formula, space group, case, functional, remark, result, measured
ordered Cd0.25Mg0.75O, #38, -, DFT (LDA), -, direction-averaged hole mass mh (harmonic mean) 1.177 mₑ; highest Γ-point phonon frequency of the simulation cell 605.9 cm^-1, -
hexagonal HfB2, -, "(11-20)-oriented surface, 9.4 Å slab", DFT (PBEsol), -, vacuum work function 4.3 eV, HfB2 (P6/mmm): work function 3.6 eV (298 K)
GaAlS3, #2, "V(Ga)^0, relative to the pure elements, supercell of 30 atoms", DFT (PBEsol), doubtful: it includes the strain energy of another functional's geometry, formation energy E_f 3.9 eV, -
perovskite-type ScRh3B, -, "C(B), 25% C-doped", DFT (r2SCAN), -, DOS near EF (about ±0.4 eV) 0.457 states/eV per atom, -
Rh3Te4, #12, "(001)-oriented surface, 5.9 Å slab", PW91, -, DOS near EF (about ±0.2 eV) 0.878 states/eV per atom, -
Mn2V2O7, #12, -, DFT (LDA), -, average volume per atom 12 A^3/atom, volume 12.85 Å³/atom (diffraction)
In6P4SbAs, #6, -, GFN1-xTB (tight binding), -, highest Γ-point phonon frequency of the simulation cell 336.8 cm^-1, -
ordered Zr0.5Ti0.5O2, #31, "(100)-oriented surface, 5.8 Å slab", DFT (r2SCAN), doubtful: it includes the strain energy of another functional's geometry, γ_surf 0.4 J/m², -
NiCuSb2, #164, "Cu(Ni)^0, relative to the pure elements, supercell of 36 atoms", DFT (r2SCAN), -, formation energy E_f 0.8 eV, -
Hf2TiS6, #12, "two-dimensional structure, 2-layer slab", PBE+D3(BJ), -, direction-averaged hole mass mh (harmonic mean) 0.221 mₑ, -
Ga2AlPAs2, #156, "Sn(As) (next to 4 Ga), 1 of 8 replaced", DFT (PBE), -, length of lattice vector a 4.017 Å; lattice constant c 9.949 Å; average bond length at the dopant site (4 nearest neighbors) 2.602 Å; lattice volume change on a per-atom basis 2.168 %, -
ordered AlSe0.5S0.5, #160, "two-dimensional structure, 1-layer slab", DFT (PBEsol), doubtful, IP 6.0 eV, -
ordered AlAs0.25Sb0.75, #160, -, DFT (PBEsol), -, electron band mass 0.11 mₑ, -
Si5C, #119, "(100)-oriented surface, 7.1 Å film with H-terminated surfaces", DFT (PBEsol), -, electron affinity χ 4.0 eV, -
ordered Ge0.25Si0.75, #146, "Ga(Ge) (site 2 of 3), 1 of 6 replaced", SCAN, -, calculated largest eigenvalue gap in the neighborhood of the Fermi level 0.500 eV; calculated E_gap (HOMO-LUMO) 0.000 eV, -
GaTe, #164, "Cd(Ga), 1 of 18 replaced", PBE+D3(BJ), -, DOS near EF (about ±0.4 eV) 0.305 states/eV per atom, -
InAl2SbAs2, #44, "(100)-oriented surface, 4.2 Å slab", DFT (LDA), -, calculated direct band gap 1.541 eV, -
IrPt7, #65, "In(Ir), 1 of 4 replaced", DFT (r2SCAN), doubtful: it includes the strain energy of another functional's geometry, ΔE_sub -1.9 eV, -
Al3GaN3As, Amm2, -, PET-OMat-S (machine-learned potential), -, average volume per atom 13 A^3/atom, -
YScAlN3, #47, -, DFT (PBE), -, enthalpy of formation -1.4 eV/atom, -
YN, #194, "O(N), 1 of 24 replaced", r²SCAN+rVV10, doubtful, M_tot per cell 0.000 Bohr magnetons; highest spin magnetic moment among all atomic sites 0.000 Bohr magnetons, -
ordered Sb2Se1.5Te1.5, #2, "V(Sb)^0 (site 1 of 2), supercell of 30 atoms", PBE+D3(BJ), -, mean outward displacement of first-shell atoms from the defect site -0.028 Å; maximum host-atom displacement 0.356 Å, -
MnS, I-4m2, "Bi substituting for Mn, 1 in 16", r²SCAN+rVV10, doubtful: it includes the strain energy of another functional's geometry, ΔE_sub 3.4 eV, -
TaMoCo3Ni3, Amm2, "Ti substituting for Ta, 1 in 4", DFT (PBE), doubtful: it includes the strain energy of another functional's geometry, ΔE_sub -0.3 eV, -